DFT results

Within PBEsol, the Ti-Nb-Co compound Ti4NbCo5 (P4/mmm) (at 1.5 GPa) is found to have a D(E) averaged from about 0.2 eV below to about 0.2 eV above EF of 0.978 states/eV per atom, a degree of spin polarisation around EF of 13.06 % and a maximum atom-resolved spin moment of 0.784 μ_B.
the Y-Cu-Al compound YCu4Al2 (I4/mmm) was studied in PBEsol, where its lowest zone-center optical phonon frequency (negative if imaginary) equals 114.4 cm^-1, its phonon-limited in-plane resistivity ρab at 300 K equals 14.61 μΩ cm, its c-axis electron-phonon resistivity at 300 K equals 15.11 μΩ cm, its electron-phonon coupling constant λ equals 0.314 and its conduction-electron mean free path at 300 K equals 9.496 nm.
AlBP2 (P-4m2) was studied in r²SCAN0, where its calculated VBM–CBM gap equals 2.15 eV.
Within SOGGA11, zirconium selenide (ZrSe2) (R-3m) (at 2 GPa) is found to have a calculated Eg (direct) of 1.158 eV. Experiment gives ZrSe2 (P-3m1) at ambient pressure a smallest direct gap of 1.61 eV.
the Ti-Al compound Ti2Al (P-62m) was studied in PBEsol, where its lowest zone-center optical phonon frequency (negative if imaginary) equals 175.9 cm^-1.
Within PBE0+SOC, lead tin telluride (PbSn2Te3) (Immm) is found to have a calculated VBM–CBM gap of 0.62 eV.
Cd2Mg2S3Se (Pmm2) was studied in DD-PBE0, where its calculated Eg (direct) equals 3.172 eV.
Within BLYP, cesium sodium cadmium sulfide (CsNaCdS2) (I-4m2) is found to have an average volume per atom of 31.1 Å³/atom.